crystal  case  experiment  functional  calculated bandgap energy [eV]
1T-HfS2  +3.38% [1-100]/[11-20] shear strain  unstrained HfS2 (1T layered, P-3m1): band gap = 2.0 eV  optB88-vdW  1.04